Computed values

When orthorhombic AlSc2Y3N6 (Pmm2) is calculated with PBEsol, the atomic volume is 12.4 Å^3/atom. We ran SevenNet-0 (machine-learned potential) on rhombohedral AgPd2RhMg4 (R-3m) and found that its atomic volume is 16.5 Å^3/atom. When tetragonal ZnPd2Pt5 (I4/mmm) (-1.2% biaxial strain in the (100) plane) is calculated with r2SCAN, the atomic volume is 14.8 Å^3/atom. When orthorhombic Si2C3 (Imma) is calculated with HSE06+D3(BJ), the atomic volume is 10.5 Å^3/atom. We ran r2SCAN on monoclinic Bi2RuO6 (C2/m) and found that its atomic volume is 13.2 Å^3/atom. When tetragonal ZnPt2Sc (P4/mmm) is calculated with r2SCAN, the atomic volume is 16.0 Å^3/atom. When orthorhombic C7H9N (Fdd2) is calculated with PET-OMAD-S+D3(BJ) (machine-learned potential), the atomic volume is 8.7 Å^3/atom. As measured, it has a volume of 9.48 Å³/atom (120 K, diffraction). When tetragonal Mn4LaCaGe4 (P4/mmm) is calculated with PBEsol, the atomic volume is 17.1 Å^3/atom. When Ca2Mg2SiGe (Pmn21) is calculated with HSE06, the atomic volume is 23.0 Å^3/atom. We ran PBEsol on triclinic Pd3HfTe2Se6 (P1) and found that its atomic volume is 21.6 Å^3/atom. When monoclinic C2H4Sb4 (Cc) (at 4.5 GPa) is calculated with rVV10, the atomic volume is 15.9 Å^3/atom. We ran r2SCAN on rhombohedral FeCr3Mo2 (R-3m) (remark: doubtful: a missing or small moment may come from starting with too little spin, or none) and found that its atomic volume is 12.6 Å^3/atom.